Computed values

1. normal spinel Al2MgO4: vdW-DF3-opt2 ΔEf -3.21 eV/atom; vs expt.: formation enthalpy -2299 kJ/mol (298 K, NIST-JANAF thermochemical tables)
2. Heusler AlHfNi2: BLYP ΔEf -0.63 eV/atom; vs expt.: formation enthalpy -232.8 kJ/mol (high-temperature direct synthesis calorimetry)
3. CsCuS3Zr in Cmcm: HSE06 hybrid DFT ΔEf -1.45 eV/atom
4. LiF in Fm-3m: rev-vdW-DF2 ΔEf -3.08 eV/atom; vs expt.: formation enthalpy -616 kJ/mol (rock salt)
5. C40 NbSi2 in P6222: DFT (PBE) ΔEf -0.56 eV/atom; vs expt.: formation enthalpy -32.1 kcal/mol (298 K)
6. I5LaO16V in P21/c: LAK ΔEf -1.13 eV/atom
7. Al2CuO4 in Fd-3m: rev-vdW-DF2 ΔEf -2.43 eV/atom; vs expt.: formation enthalpy -1823 kJ/mol, or -2.6984 eV/atom (298 K)
8. half-Heusler LiCdP in F-43m: optB86b-vdW ΔEf -0.48 eV/atom
9. spinel N4Sn3 in Fd-3m: r2SCAN meta-GGA ΔEf 0.10 eV/atom
10. livingstonite HgS8Sb4: DFT (PBE) ΔEf -0.22 eV/atom
11. Br4Ti in Pa-3: SCAN ΔEf -1.34 eV/atom; vs expt.: formation enthalpy -616.5 kJ/mol (powder, 298.15 K, calorimetry of the direct reaction of titanium with bromine)
12. Ca2MgO7Si2 in P-421m: HSE06 hybrid DFT ΔEf -3.08 eV/atom; vs expt.: formation enthalpy -3877.2 kJ/mol (akermanite, 298 K)
13. Na3WO4Cl in P4/nmm: PBE+D3 (remark: D3 may have made this false) ΔEf -2.15 eV/atom
14. double perovskite CaO6Sr2W in P21/c: PBE+D3 ΔEf -2.90 eV/atom
15. CaTi2O4-type Cr2MgO4: optB88-vdW ΔEf -2.42 eV/atom; vs expt.: Cr2MgO4 (spinel, Fd-3m): formation enthalpy -1771.1 kJ/mol (298 K)
16. eitelite C2MgNa2O6: r²SCANh ΔEf -2.05 eV/atom
17. wurtzite GaN in P63mc: DFT-LDA ΔEf -0.77 eV/atom; vs expt.: formation enthalpy -130 kJ/mol (a quantity whose measured values have been debated)
18. alpha-MnS in Fm-3m: PBE+D3 (remark: D3 may have made this false) ΔEf -0.72 eV/atom; vs expt.: formation enthalpy -214 kJ/mol (298 K, thermochemical tables)
19. Ag2Y in I4/mmm: rev-vdW-DF2 ΔEf -0.37 eV/atom; vs expt.: formation enthalpy -0.2757 eV/atom (high-temperature direct synthesis calorimetry)
20. EuSe2 in I4/mcm: AM05 ΔEf -1.38 eV/atom
21. KSb in P21/c: optB88-vdW ΔEf -0.52 eV/atom; vs expt.: formation enthalpy -83 kJ/mol (298 K, thermochemical tables)
22. GaPd2Zr in Fm-3m: revPBE ΔEf -0.71 eV/atom
23. Tl2O3 in Ia-3: HSEsol ΔEf -0.67 eV/atom; vs expt.: formation enthalpy -390.6 kJ/mol (298 K)
24. Cu2ZnGeSe4 in I-4: MS2 ΔEf -0.31 eV/atom
25. Cl3CsIn in I4/m: DFT (PBEsol) ΔEf -1.51 eV/atom
26. BFe14Y2 in P42/mnm: HSEsol ΔEf -0.05 eV/atom
27. Rh2Si in Pnma: PBE0 ΔEf -0.96 eV/atom
28. CsBi3Se5 in Pnma: PBE0 ΔEf -0.62 eV/atom
29. Cs2AgBiCl6 double perovskite in Fm-3m: r²SCAN, corrected for spin-orbit coupling ΔEf -1.55 eV/atom
30. hexagonal La2O2S in P-3m1: revTPSS ΔEf -3.21 eV/atom; vs expt.: formation enthalpy -1724 kJ/mol (powder, average of compiled experimental values)
31. chalcopyrite AgAlSe2: rev-vdW-DF2 ΔEf -0.60 eV/atom
32. CdCsInTe3 in C2/c: RPBE ΔEf -0.69 eV/atom